First-principles data

With DFT-PBEsol, we obtain for Pd₂VZrSi₄ (#123) an atomic volume of 14.2 Å^3/atom.

Calculations on Cu2MnSn (Cmcm) (-0.75% biaxial strain in the (100) plane) with optB88-vdW yield a computed E_gap of 0.00 eV.

Calculations on PdPtGe₂ (#31) (under an applied pressure of 5 GPa) with SCAN yield a near-Fermi-level density of states (DOS, window half-width ≈ 0.2 eV) of 0.239 states/eV per atom.

Calculations on NiVSi (#216) with DFT-r2SCAN yield an atomic volume of 13.5 Å^3/atom.

Calculations on AlNb₄N₅ (#12) with DFT-r2SCAN yield a minimum first-shell coordination distance d_min of Al of 1.938 Å and a largest Al–ligand distance in the first coordination shell of 2.108 Å.

Calculations on La₂ScYO₆ (#164) with DFT-r2SCAN (remark: doubtful) yield a directional harmonic mean hole mass ⟨1/mh*⟩⁻¹ of 3.728 m₀.

Calculations on Sn₂ZrBa₃O₉ (#123) (-0.5% strain applied along the [001] axis) with PET-OMat-S+D3(BJ) (machine-learned potential) yield a strain energy of 0.283 meV per atom and an axial stress under uniaxial loading (tensile positive) of -1.238 GPa.

With DFT-PBEsol, we obtain for Co₂NCl (#115) a Hill shear modulus of 31.06 GPa, an E_Hill of 86.33 GPa, an elastic modulus C11 of 234.5 GPa, an elastic modulus C12 of 41.05 GPa, an elastic modulus C13 of 94.23 GPa and an elastic modulus C33 of 263.2 GPa.

With DFT-PBEsol, we obtain for Ru₃WO₈ (#47) ((001) in-plane biaxial strain of -0.5%) a near-Fermi-level density of states (DOS, window half-width ≈ 0.4 eV) of 0.731 states/eV per atom, a strain energy of 1.291 meV per atom and an average in-plane stress (tensile positive) of -3.316 GPa.

Calculations on InAl₃ (#221) ((111) in-plane biaxial strain of -1.5%) with DFT (LDA) (remark: without LO-TO splitting) yield a highest phonon wavenumber at q = 0 (without LO–TO splitting) of 263 cm⁻¹.

With DFT-r2SCAN, we obtain for TaNbW2 (P2/m) a computed E_gap of 0.00 eV.

Calculations on SnGeO₄ (#31) ((010) in-plane biaxial strain of +2%) with GW (G0W0@PBE) yield a computed E_gap of 1.63 eV.

With HSE06@PBE, we obtain for BePdF6 (R-3) (-3.6% biaxial strain in the (0001) plane, other dimensions held) a computed Eg (direct) of 3.808 eV.

Calculations on Mo₃NbN₄ (#187) (P6̄m2 ordering, 6% unlike pairs) with PET-MAD-S 1.6 (machine-learned potential) yield an enthalpy of formation of -0.67 eV/atom.

When MoTe2 (P63/mmc) is measured, the volume is 24.96 Å³/atom (diffraction). With r2SCAN+rVV10, we obtain for 2H-MoTe₂ an atomic volume of 25.8 Å^3/atom.

Experiment gives NbS2Cl2 (C2/m) a band gap of 1.89 eV (single crystal, 298 K, indirect, optical absorption). Calculations on NbS₂Cl₂ (#12) with rVV10 yield a computed E_gap of 1.41 eV.